hexagonal close-packed Ru | r²SCAN | average volume per atom: 14 Å3/atom; vs lab value: volume = 13.55 Å³/atom (diffraction)
Sr2TiRuO6 (space group I4/m), +1.6% biaxial strain in the (001) plane | GGA-PBEsol | unit-cell parameter a: 5.590 Å | unit cell dimension c: 7.716 Å | theoretical density: 5.788 g/cm³ | mean nearest-neighbour distance: 2.109 Å
chalcopyrite As₂MgSi | GGA-PBE | lowest Γ-point phonon frequency excluding acoustic modes (imaginary reported as negative): 76.30 cm⁻¹
wurtzite GeSi, +3% (0001) biaxial strain | GFN1-xTB (tight binding) | lowest Γ-point phonon frequency excluding acoustic modes (imaginary reported as negative): 64.15 cm⁻¹